DFT results

* wurtzite MgTe (space group P63mc): HSE calculated minimum vertical gap between the valence and conduction bands 3.30 eV; vs measured: band gap 3.49 eV (β, wurtzite, direct)
* LaPO4 (space group P21/c): MS2 cell volume per atom 12.8 Å³ per atom; vs measured: volume 12.79 Å³/atom (diffraction)
* perovskite potassium nickel trifluoride (space group Pm-3m): revTPSS length of lattice vector a 4.018 angstrom; vs measured: a = 4.013 Å (E2_1 (perovskite type))
* MgCu2-type HfMo2: BEEF-vdW cell volume per atom 18.1 Å³ per atom; vs measured: volume 17.97 Å³/atom (diffraction)
* pyrite-type manganese diselenide (space group Pa-3): r2SCAN+D3 (remark: D3 may have made this false) Mn spin moment 4.31 μB; vs measured: ordered moment 5 μB (pyrite, for Mn)
* LaFe4Sb12 (lanthanum iron antimonide) (space group Im-3): rVV10 Fe spin moment 0.35 μB
* vacancy-ordered double perovskite rubidium hexabromotellurate (space group Fm-3m): GGA-PBE length of lattice vector a 11.097 angstrom; vs measured: a = 10.713 Å (X-ray diffraction)
* magnesite (magnesium carbonate): PBE0 stiffness matrix element C33 154 GPa, stiffness matrix element C44 55.4 GPa, stiffness matrix element C66 91.9 GPa; vs measured: C33 156 GPa (ultrasonic), C44 54.8 GPa (magnesite), C66 93 GPa (Brillouin scattering)
* A15 Nb3Pb (space group Pm-3n): PBE0 cell volume per atom 18.9 Å³ per atom; vs measured: volume 18.30 Å³/atom (diffraction)
* thenardite-type silver sulphate: vdW-DF-cx length of lattice vector a 5.491 angstrom, b 11.122 angstrom, lattice constant c 12.455 angstrom; vs measured: a = 5.796, b = 10.224, c = 12.667 Å (diffraction, on the paper's own axes)
* Sr2ZnSn2OS6 (space group P-421m), on the r2SCAN structure: r2SCAN0 calculated band-gap energy 4.09 eV; vs measured: band gap 3.52 eV
* Eu3Fe5O12 (space group Ia-3d): GGA-PBEsol compression modulus 139 GPa; vs measured: bulk modulus 155 GPa (garnet, single crystal, 298 K, from single-crystal stiffnesses)
* arsenic(III) iodide (space group R-3), on the r2SCAN+rVV10 structure: LC-ωPBE calculated band-gap energy 7.14 eV; vs measured: band gap 2.31 eV (90 K, indirect, optical absorption)
* orthorhombic lithium gallium sulfide: r2SCAN+rVV10 cohesive energy E_coh 3.89 eV atom⁻¹
* Ta4AlC3 MAX phase: r²SCAN E_form -0.66 eV atom⁻¹
* KAg2SbS3 (space group P-1): SCAN E_form -0.52 eV atom⁻¹